DFT results

## W2SeTe3 (P3m1, No. 156)
LAK results
calculated Eg (direct): 1.051 eV

## Ba2SrTi3O9 (Amm2, No. 38), (001) biaxial strain, ε = -1%
SevenNet-l3i5 (machine-learned potential) results
volume per atom: 13.0 A^3/atom

## B2 MnZn (Pm-3m, No. 221)
PBE results
volume per atom: 13.8 A^3/atom
experiment: volume = 14.47 Å³/atom (diffraction)

## CoMnFeS4 (Imma)
MACE-MPA-0 (machine-learned potential) results
remark: not the ground state
G_VRH: 49.28 GPa
Hill Young's modulus EH: 124.2 GPa

## Mg5S2Se2Te (Imm2, No. 44)
SevenNet-l3i5 (machine-learned potential) results
remark: without LO-TO splitting
ω_max(Γ): 333 cm⁻¹

## CdCl2 (R-3m, No. 166), (0001) in-plane biaxial strain of +2%, no out-of-plane cell relaxation
PBE+D3(BJ) results
low-frequency dielectric constant: 7.3

## Ba3HfTi2O9 (Pmm2, No. 25), (001) biaxial strain, ε = +0.8%
WC results
remark: doubtful
directional harmonic mean hole mass ⟨1/mh*⟩⁻¹: 1.216 m_0

## Bi2TeI (R-3m), -3.6% biaxial strain in the (0001) plane, other dimensions held
PBE+D3(BJ) results
average distance from each atom to its closest neighbor: 3.067 angstrom
d_min(Bi–first shell): 3.001 angstrom
maximum first-shell bond length around bismuth: 3.238 angstrom

## ZnB4Sn (Pmmm)
PET-MAD-S 1.6 (machine-learned potential) results
remark: doubtful: it relaxed to a cell whose proportions differ from the given one's by over 8%
wavenumber of the lowest-lying optical phonon at the Brillouin zone centre (negative if imaginary): -54.06 cm⁻¹

## CeHf3Si4 (Pm, No. 6)
r2SCAN results
a: 5.366 angstrom
cell parameter along the b axis: 3.806 angstrom
length of lattice vector c: 7.193 angstrom
D_calc: 8.909 g cm⁻³
average distance from each atom to its closest neighbor: 2.613 angstrom
conventional unit cell angle β: 91.21 degrees

## TaMoN2 (P-6m2, No. 187)
PBE results
calculated energy band gap: 0.00 eV

## LiNbO3-type InFeO3 (R3c), +2% biaxial strain in the (11-20) plane, other dimensions held
PBEsol results
remark: not the ground state
near-Fermi-level density of states (DOS, window half-width ≈ 0.2 eV): 0.805 states/eV per atom
electron spin polarization in an energy window around EF: -55.64 %
largest local magnetic moment (spin contribution): 3.126 μ_B

## BeO (P42/mnm), -2% biaxial strain in the (001) plane
PBEsol results
wavenumber of the lowest-lying optical phonon at the Brillouin zone centre (negative if imaginary): 169.5 cm⁻¹
relative permittivity εr (electronic contribution, averaged over directions): 3.048
experiment: unstrained BeO (alpha, P63mc): electronic permittivity = 3 (300 K, approximate)

## IrRhCu6 (P-6m2, No. 187)
PBEsol results
volume per atom: 12.0 A^3/atom

## Zn4SnS6 (Cc, No. 9)
PBE results
average electron effective mass: 0.25 m_0

## CdZnSe2 (R3m, No. 160), (0001) biaxial strain, ε = +3%
PBEsol+D3 results
wavenumber of the lowest-lying optical phonon at the Brillouin zone centre (negative if imaginary): 42.14 cm⁻¹